Simulation summary

Crystal & Space group & experiment & Method & Result \\
\hline
GaCd$_{2}$AgTe$_{4}$ & I$\bar{4}$2m, #121 & - & r2SCAN & unit-cell edge length a 6.464 Å; unit cell dimension c 12.62 Å; mass per unit volume 5.751 g/cc; nearest-neighbor distance averaged over all atoms 2.711 Å \\
α-Bi$_{2}$SeO$_{5}$ & - & a = 11.425, b = 16.244, c = 5.487 Å (293 K, diffraction, on the paper's own axes) & r2SCAN+D3(BJ) & unit-cell edge length a 11.36 Å; lattice parameter b 16.27 Å; unit cell dimension c 5.480 Å; mass per unit volume 7.567 g/cc; nearest-neighbor distance averaged over all atoms 1.928 Å; smallest first-neighbour distance of selenium 1.696 Å \\